Calculations on Zn2Ga3Al6 [No. 166] with vdW-DF2 yield a density of states within about 0.4 eV of the Fermi level of 0.345 states/eV per atom. Calculations on the (100) facet of Rh2PdSn [No. 139] (slab thickness = 4.1 Å) with DFT-r2SCAN yield a density of states within about 0.2 eV of the Fermi level of 1.601 states/eV per atom. Calculations on the (110) facet of Mg2CuAl [No. 99] (slab thickness = 4.2 Å) with DFT-PBEsol yield a density of states within about 0.2 eV of the Fermi level of 0.586 states/eV per atom. Calculations on the (10-10) facet of pentacopper silicide [No. 189] (slab thickness = 3.8 Å) with DFT-HSE06 yield a density of states within about 0.2 eV of the Fermi level of 0.244 states/eV per atom. With DFT-HSE06, we obtain for a neutral Pd-on-Co antisite in CaCoPdGe2 [I-4m2] (25-atom cell) a density of states within about 0.4 eV of the Fermi level of 0.327 states/eV per atom, a spin polarisation near the Fermi level of 7.12 %, a net spin moment of the cell of 6.87 μB and a largest spin moment on one atom of 1.848 μB. Calculations on ordered AcOBr0.25Cl0.75 [No. 107] with DFT (LDA) yield a mean electron effective mass of 0.52 electron masses. With DFT-PBEsol, we obtain for neutral interstitial He in TaPd5Al [No. 123] (28-atom simulation cell, with respect to the elemental phases) a formation energy of 2.08 eV. Calculations on a slab model of the (11-20) surface of CaNbB4 (approximately 8 Å thick, with Ba on the outermost Ca sites) with HISS yield a density of states within about 0.2 eV of the Fermi level of 0.284 states/eV per atom. With MACE-MPA-0 (machine-learned potential), we obtain for the (11-20) facet of Ga4BP4Sb [No. 160] (slab thickness = 7.6 Å) a surface energy of 0.34 J/m². Calculations on Tl substituting for Cd in ordered Cd0.5Zn0.5SiAs2 [No. 82] (1/5 substitution) with DFT-HSE06 yield a calculated widest gap near the Fermi level of 1.449 eV and a calculated gap between filled and empty levels of 0.000 eV. Calculations on a neutral In vacancy defect in a sheet of InGeS3 (30-atom simulation cell, with respect to the elemental phases) with DFT-HSE06 (remark: doubtful: it includes the strain energy of another functional's geometry) yield a formation energy of 1.94 eV. Calculations on MnFe2Ni2 [No. 166] with DFT-r2SCAN yield a lattice constant a of 4.116 Å, a lattice constant c of 12.22 Å, a density of 7.892 g/cm³, a mean distance to the nearest neighbour of 2.394 Å and a shortest distance between two atoms of 2.319 Å. With MS-B86bl, we obtain for a neutral S-on-Ge antisite defect (site 3 of 5) in SnGe5SSe5 [No. 6] (24-atom simulation cell, with respect to the elemental phases) (remark: doubtful: it includes the strain energy of another functional's geometry) a formation energy of 1.56 eV. Calculations on YInSe3 [No. 160] with PET-MAD-S 1.6+D3(BJ) (machine-learned potential) yield a lowest optical phonon at the zone centre (negative if imaginary) of 31.21 cm⁻¹. With HSE06+D3(BJ), we obtain for Se substituting for Te (site 6 of 6) in BiIn2SbTe6 [Cm] (1 in 18) a calculated widest gap near the Fermi level of 0.400 eV and a calculated gap between filled and empty levels of 0.400 eV. With DFT-HSE06, we obtain for cadmium germanium diphosphide chalcopyrite a calculated widest gap near the Fermi level of 1.667 eV and a calculated gap between filled and empty levels of 1.667 eV. As measured, it has a band gap of 1.72 eV. With PBEsol+DMFT, we obtain for Mo substituting for Hf in Hf2Zr3CrN6 [No. 164] (1/6 substitution) a largest lasting moment of a d shell in the paramagnet of 2.480 μB and a largest instantaneous moment of a d shell of 2.791 μB. Calculations on neutral interstitial Li in Sr2ScRuO6 [No. 148] (periodic cell with 30 atoms) with DFT-r2SCAN (remark: not the ground state) yield a calculated widest gap near the Fermi level of 1.187 eV and a calculated gap between filled and empty levels of 0.000 eV. With r2SCAN+SOC, we obtain for the (0001) facet of Mg2Sc2Ag3 [No. 166] (slab thickness = 7.1 Å) a calculated band gap of 0.00 eV. With DFT-r2SCAN, we obtain for molybdenum monoarsenide [No. 156] a density of states within about 0.4 eV of the Fermi level of 0.453 states/eV per atom. With DFT-PBEsol, we obtain for the (100) surface of VPt2Pd6 [Fmmm] (3.8 Å film) a work function of 5.15 eV. Calculations on a neutral O vacancy in Zr4O [Pm-3m] (40-atom cell) with DFT-HSE06 yield a density of states within about 0.4 eV of the Fermi level of 0.613 states/eV per atom. Calculations on the (10-10) facet of MnCoGe [No. 189] (slab thickness = 5.3 Å) with DFT-HSE06 (remark: doubtful: it includes the strain energy of another functional's geometry) yield a surface energy of 1.62 J/m². With MACE-MPA-0 (machine-learned potential), we obtain for Se substituting for Te (site 1 of 3) in Sc4SiTe3 [No. 13] (1/12 substitution) a substitution energy of -0.90 eV. With DFT-PBEsol, we obtain for the (110) surface of VCrRuGa [F-43m] (8.4 Å film) (remark: doubtful) a density of states within about 0.2 eV of the Fermi level of 0.735 states/eV per atom, a spin polarisation near the Fermi level of -6.46 % and a largest spin moment on one atom of 2.879 μB. Calculations on Si substituting for P (site 4 of 8) in ordered In0.25Ga0.5Al0.25P [No. 1] (1/16 substitution) with DFT-PBEsol yield a calculated widest gap near the Fermi level of 0.339 eV and a calculated gap between filled and empty levels of 0.000 eV. With DFT-r2SCAN, we obtain for ordered MgPbSe1.5Te0.5 [No. 1] a lattice constant a of 4.171 Å, a lattice constant b of 7.239 Å and a lattice constant c of 7.593 Å. With DFT-r2SCAN, we obtain for Cd substituting for Au in ZrAu2Ga [No. 225] (1/16 substitution) a substitution energy of 0.91 eV. With DFT-PBEsol, we obtain for Ag substituting for Pt (site 3 of 3) in TiVPt3Si5 [No. 156] (1/9 substitution) (remark: doubtful: two programs disagree under PBEsol) a net spin moment of the cell of 0.524 μB. Calculations on Sc4IrCu2Al [R-3m] with SOGGA11 yield a density of states within about 0.4 eV of the Fermi level of 0.610 states/eV per atom. With DFT-PBEsol, we obtain for SiGeC3 [No. 8] a volume of 10.1 Å³ per atom. With HSEsol, we obtain for the (001) surface of CaMn4Ge6 [I-42m] (8.7 Å film) (remark: doubtful) a work function of 5.07 eV.